First-principles data

r²SCAN gives Pd$_2$FeLi (P4/mmm) an atomic volume of 13.5 A^3/atom.
r²SCAN predicts that RhMnP (F$\bar{4}$3m) has a density ρ of 6.86 g/cm³, an energy relative to the most stable decomposition products of 281 meV atom⁻¹, an E$_{coh}$ of 4.49 eV atom⁻¹ and an electronic density of states at the Fermi level N(E$_F$) of 0.47 per eV per atom.
r²SCAN+rVV10 gives CrInO$_3$ (Pnma) a largest local moment of 2.37 μ_B, a J$_s$ of 0.00 T and an energy gain of the FM state over the most stable alternative spin configuration of -25 meV per magnetic atom. Experimentally, it has an ordered moment of 2.5 μB (for Cr, 1.5 K, neutron powder diffraction).
r²SCAN+U gives CoLi$_2$SiO$_4$ (Cm) a calculated electronic band gap of 3.65 eV.